Simulation summary

NiY₂F₈(110) surface (C2/m), t_film = 5.5 Å
functional: HSE06 hybrid DFT
ionization energy: 7.90 eV

BaCuAs (P213), (001) surface, 9.9 Å film
functional: AM05
electron affinity: 1.56 eV

Sn₄Ni(100) surface (P4/nbm), t_film = 9.4 Å
functional: HSE03
calculated band gap: 0.00 eV

CoCsF₃ (P6₃/mmc)
functional: r2SCAN meta-GGA
volume: 18.0 Å³/atom
experiment: CoCsF3 (R-3m): volume 16.69 Å³/atom (diffraction)

NiVZr (Amm2), neutral vanadium on the nickel site (next to 2 Ni, 4 V and 6 Zr), simulation box of 36 atoms
functional: GGA-PBEsol
density of states within about 0.4 eV of the Fermi level: 1.192 states/eV per atom

Ni₃GeSi, (112̄0) slab, thickness ≈ 8 Å, indices referred to the ordered cell, Ti substituted for the outermost Ge
functional: HSEsol
calculated band gap: 0.00 eV

GaIn₂P₂Sb (Imm2)
functional: r2SCAN+D3(BJ)
mean electron mass: 0.06 m_e

BPSe₄(100) surface (I4̄), t_film = 5.6 Å
functional: r2SCAN meta-GGA
ionization energy: 5.90 eV

Cu₅Co₃ (P2/m)
functional: EAM (force field)
elastic Debye temperature: 377.6 K

InIr₄Se₈ (I4̄m2), point defect Pt_Ir, substitution level 1/8
functional: r2SCAN meta-GGA
lattice constant a: 7.538 Å
lattice constant c: 10.66 Å
mean distance from the doped site to its 6 nearest neighbours: 2.531 Å
change in volume per atom: 0.842 %

Nb₂Ta, (001) slab, thickness t ≈ 10 Å
functional: r2SCAN meta-GGA
density of states within about 0.2 eV of the Fermi level: 0.910 states/eV per atom

Al₃Ga₄InP₈ (Pm), point defect Sn_Ga (site 3 of 3), substitution level 1/8
functional: MACE-MPA-0 (machine-learned potential)
substitution energy: 1.05 eV

Al₅InSb₆ (P3m1), neutral point defect Va_Al (site 1 of 5), simulation box of 48 atoms
functional: r2SCAN+rVV10
largest spin moment on one atom: 0.237 μB

MoWS₄, free-standing 2D crystal
functional: r2SCAN-L
electron affinity: 4.19 eV

AlTiN(100) surface (I4̄m2), t_film = 8.3 Å
functional: HSEsol
remark: doubtful: it includes the strain energy of another functional's geometry
surface energy: 1.31 J/m2

In6SSe8 (Cm)
functional: r2SCAN+D3(BJ)
calculated widest gap near the Fermi level: 0.882 eV
calculated gap between filled and empty levels: 0.882 eV

BaInSnH (P3m1)
functional: r2SCAN meta-GGA
energy of formation: -0.59 eV/atom

AgIn (Pmma)
functional: HSE06 hybrid DFT
density of states within about 0.4 eV of the Fermi level: 0.247 states/eV per atom
energy of mixing from Ag and In in the P63/mmc structure: -36.22 meV/atom

NbO (Pm-3m), Fe substituting for Nb, 1 in 12
functional: r2SCAN meta-GGA
density of states within about 0.4 eV of the Fermi level: 0.377 states/eV per atom
spin polarisation near the Fermi level: 3.53 %
net spin moment of the cell: 3.168 μB
largest spin moment on one atom: 3.158 μB

Ta₂TiSi₂ (P4/mbm)
functional: r2SCAN meta-GGA
volume: 15.3 Å³/atom

Zr₂Hf₃S₂Se₈, free-standing 2D crystal
functional: HSE06 hybrid DFT
ionization energy: 6.28 eV

CuNi₄Sc (F4̄3m), neutral point defect Cu_Ni, simulation box of 24 atoms
functional: r2SCAN meta-GGA
mean outward shift of the defect site's first shell of neighbours: 0.017 Å
largest shift of a host atom: 0.024 Å

Cu₄Ca₂GeAs₃ (C222), point defect P_As (4-fold site), substitution level 1/9
functional: r2SCAN+SOC
remark: doubtful: it includes the strain energy of another functional's geometry
substitution energy: -0.03 eV

Cs2TiF4Cl2 (C2/m), (010) surface, 13.7 Å film
functional: r2SCAN meta-GGA
remark: doubtful: it includes the strain energy of another functional's geometry
surface energy: 0.14 J/m2